Calculated properties

Q: What does SOGGA give for CdMg₂Zn₂S₂Te₃ [Cm, monoclinic]?
A: The mean atomic volume is 26.7 Å³ per atom.

Q: What does PBEsol+D3(BJ) give for Li₂MgCl₂Br₂ [Cmmm, orthorhombic] (remark: doubtful)?
A: The orientationally averaged effective hole mass (harmonic average) is 0.768 m₀.

Q: What does PBEsol give for zinc beryllium selenide (ZnBeSe₂) [I4̄2d, tetragonal]?
A: The static εr is 9.2.

Q: What does PBEsol+D3 give for calcium hydride (CaH₂) [Fm3̄m, cubic]?
A: The mean atomic volume is 12.6 Å³ per atom.
Experiment gives CaH2 (Pnma) a volume of 12.25 Å³/atom (150 K, diffraction).

Task: estimate the HSE12 result for the Ti-Pd-Sn compound TiPdSn [P6₃/mmc, hexagonal].
Answer: mean atomic volume 17.3 Å³ per atom

Q: What does r2SCAN give for MgAsSe₂Br [C2/m, monoclinic] (on the lattice of MgSbSe2Br)?
A: The calculated Eg^dir is 1.182 eV.

Q: What does r2SCAN give for zirconium tin sulfide (ZrSn₃S₈) [R3̄m, rhombohedral]?
A: The me* is 0.46 m₀.

Task: estimate the r2SCAN+D3(BJ) result for CdI2-type SiS2 [P-3m1] (-1.5% biaxial strain in the (0001) plane) (remark: without LO-TO splitting).
Answer: ω_max(Γ) 597 cm-1
In experiments on unstrained SiS2 (bulk chain structure of edge-sharing tetrahedra, Ibam), the highest zone-centre phonon is 630 cm⁻¹ (Raman).